First-principles data

Compound, Space group, Theory, Formation energy [eV per atom], experiment
GaN, P63/mmc, RPA@r2SCAN, -0.01, GaN (P63mc): formation enthalpy = -100 kJ/mol
Pr2Co3CuB4, C222, DFT-PBEsol, -0.39, -